crystal, symmetry, case, expt., method, remark, result
(112)-oriented LaRu2Si2N surface, I4/mmm, -, -, r2SCAN meta-GGA, -, vacuum work function 4.04 eV
Ni2GeO4, Fd-3m, -, -, r2SCAN+U+rVV10, -, rigidity modulus 92 GPa; E-modulus 240 GPa
TiAl8C7, R-3m, -, -, HSE06 hybrid DFT, -, magnetization M 0.00 μB/atom
lithium oxide (Li2O), Fm-3m, -, optical gap = 6.6 eV (optical absorption), G₀W₀@r2SCAN, -, computed G₀W₀ quasiparticle band gap 8.20 eV
LaSbOSe2, P4/nmm, -, "band gap = 1.0 eV (powder, diffuse reflectance)", HSE06 hybrid DFT, -, computed E_g (direct) 0.17 eV; computed band-gap energy (incl. SOC) 0.00 eV
potassium metavanadate (KVO3), Pbcm, -, "bulk modulus = 84.7 GPa (single crystal, isothermal, linear P-V fit, single-crystal XRD)", r2SCAN meta-GGA, -, bulk modulus B_0 32 GPa
A15 Ta3Sn, -, spin polarization neglected, -, r2SCAN meta-GGA, -, formation energy per atom -0.08 eV/atom
(20-21)-oriented Mg7Zn4SnO12 surface, P3m1, -, -, r2SCAN meta-GGA, may be polar, surface energy per unit area 0.66 J m-2
PrGa4, Imma, -, -, r2SCAN meta-GGA, 4f moments left out, magnetization M 0.00 μB/atom
Nb2Cu3Ga, P63/mmc, (11-20) surface, -, r2SCAN meta-GGA, -, surface energy per unit area 2.03 J m-2
double perovskite NaLa2TaO6, -, -, -, DD-RSH-CAM, -, bandgap calculated with the DD-RSH-CAM functional 6.98 eV
(11-20)-oriented Ca9Ge5 surface, P6_3/m, -, -, r2SCAN meta-GGA, "on (11−20), C next to Ca, H to Ca and Ge", r²SCAN barrier height E_b for dissociative chemisorption of gaseous CH4 0.66 eV; r²SCAN barrier height ΔE‡ for dissociating adsorbed CH4 0.82 eV; E_TS for CH4 dissociation in r2SCAN 0.66 eV
β-MgMoO4, C2/m, -, -, r2SCAN meta-GGA, -, density 3.82 g/cm3; signed distance to the hull of all other phases (positive above) -45 meV per atom; energy of cohesion 5.60 eV/atom
LuAP (LuAlO3), P6_3cm, -, -, an estimate of Ce³⁺'s light (r2SCAN+U ΔSCF and a learned potential's force constants), -, predicted Stokes shift ΔS of the Ce³⁺ activator 0.17 eV; estimated spectral width of each of the two luminescence bands of trivalent cerium at 300 K 175 meV
BaMg4Ge3, P4/mmm, -, -, r2SCAN+rVV10, -, density 4.05 g/cm3; signed distance to the hull of all other phases (positive above) -7 meV per atom; energy of cohesion 3.20 eV/atom; N(E_F) 0.08 per eV per atom
orthorhombic copper germanate, Pmma, -, volume = 11.98 Å³/atom (diffraction), r2SCAN+rVV10, -, atomic volume 11.7 Å^3/atom